Simulation summary

half-Heusler LiAlSi by DFT-PBEsol -> Poisson's ratio ν_H in the Hill approximation 0.180, polycrystalline P-wave velocity 8.264 km s⁻¹, transverse sound velocity v_t of the polycrystalline aggregate 5.163 km s⁻¹, Debye characteristic temperature from elastic data 657.3 K
Ti4ZnInN2 in P-6m2, -1% uniaxial strain along [1-100] by DFT-HSE06 (remark: without LO-TO splitting) -> top zone-centre optical mode 622 cm-1
Sc3HfZr2Ru6 in Immm, #71 by vdW-DF2 -> mean atomic volume 18.0 Å³/atom
Sr3Ti2HfO9 in P-3m1, #164 by MACE-MPA-0 (machine-learned potential) -> formation energy per atom -3.37 eV per atom
CsRb2KH4 in Cmmm, #65 by r2SCAN+D3(BJ)-ATM+SOC -> formation energy per atom -0.29 eV per atom
HfZrTiS6 in Cm, #8 by r2SCAN+D3(BJ) (remark: without LO-TO splitting) -> top zone-centre optical mode 355 cm-1
Cu2GaBS4 in I-4, #82 by DFT (LDA) -> mean atomic volume 15.5 Å³/atom
CaCo2SiSb in I4mm, #107, (001) biaxial strain, ε = -2.4% by DFT-PBEsol -> mean atomic volume 16.3 Å³/atom
Zn2Si2PAs3 in C2, +3% biaxial strain in the (001) plane by GW (G0W0 from r2SCAN) -> theoretical smallest direct gap 1.745 eV
WVGeSi3 in Amm2, #38 by DFT-r2SCAN -> formation energy per atom -0.25 eV per atom
FeRh2In in P4/mmm, #123 by DFT-r2SCAN -> a-axis length 3.088 Å, lattice parameter c 6.271 Å, density 10.46 g cm⁻³, mean nearest-neighbour distance 2.650 Å, minimum first-shell distance around In 2.772 Å, largest In–ligand distance in the first coordination shell 3.136 Å
Mg2Al2S3Te2 in P-3m1, #164 by DFT (LDA) -> hole effective mass (harmonic mean over directions) 0.418 m_e
ZrTiMo2Si4 in Pm, #6 by PET-MAD-S 1.6 (machine-learned potential) (remark: doubtful: it relaxed to a cell whose proportions differ from the given one's by over 8%) -> formation energy per atom -0.56 eV per atom
1T-tantalum disulphide, (0001) biaxial strain, ε = +1.2% by DFT (LDA) (remark: without LO-TO splitting) -> top zone-centre optical mode 377 cm-1 [lab value: unstrained TaS2 (2H, P63/mmc): highest zone-centre phonon = 400 cm⁻¹ (Raman spectroscopy)]
YZnGa5 in P4/mmm, #123 by SevenNet-0 (machine-learned potential) (remark: without LO-TO splitting) -> top zone-centre optical mode 185 cm-1
BaAgO2 in Cmmm by WC -> theoretical bandgap 0.00 eV
BaAlAgGe2 in I-4m2 by DFT-PBEsol -> formation energy per atom -0.40 eV per atom
Ta2Pd in P4/nmm, #129 by optB88-vdW -> density of states N(E) averaged over approximately E_F ± 0.2 eV 0.817 states/eV per atom
CeCuOSe in P4/nmm, #129 by DFT-PBEsol -> lowest Γ-point phonon frequency excluding acoustic modes (imaginary reported as negative) 69.89 cm-1
LaAl3 (lanthanum trialuminide) in Pmmn, #59 by DFT-PBEsol -> mean atomic volume 21.5 Å³/atom
HfZrS4 in C2/m, #12, -4.5% uniaxial strain parallel to [010] by HSE12s -> theoretical bandgap 1.20 eV
Ta2Mn in I4/mmm, #139 by DFT-r2SCAN -> lowest Γ-point phonon frequency excluding acoustic modes (imaginary reported as negative) 151.4 cm-1
GaBiTe2 in R-3m, #166 by WC -> formation energy per atom -0.22 eV per atom
TlHTe in P-1, #2 by r2SCAN+D3(BJ) -> mean atomic volume 29.9 Å³/atom
KAg2VO4 in I-42m, #121, 2.5 GPa by DFT-r2SCAN -> theoretical bandgap 1.38 eV
NaLaTe2 in P-3m1 by DFT-r2SCAN -> a-axis length 4.571 Å, lattice parameter c 7.821 Å, density 4.895 g cm⁻³, mean nearest-neighbour distance 3.264 Å
Cs2Ag2TiTe4 in C222 by DFT-PBEsol (remark: doubtful) -> static dielectric constant κ 10.2
Ta5Re in P4/mmm, #123 by RPA@r2SCAN -> formation energy per atom -0.16 eV per atom
RbCdPBr3Cl3 in P1, #1 by DFT-PBEsol -> Debye characteristic temperature from elastic data 88.30 K
La2PtO2 in I4/mmm, #139 by SevenNet-l3i5 (machine-learned potential) -> mean atomic volume 20.1 Å³/atom
Hf2InB2 in Cmmm by DFT-HSE06 -> formation energy per atom -0.67 eV per atom
Cs2MgH4 in I4/mmm, #139, +0.8% uniaxial strain parallel to [100] by DFT-PBEsol -> mean atomic volume 18.7 Å³/atom [lab value: unstrained Cs2MgH4 (Pnma): volume = 23.59 Å³/atom (diffraction)]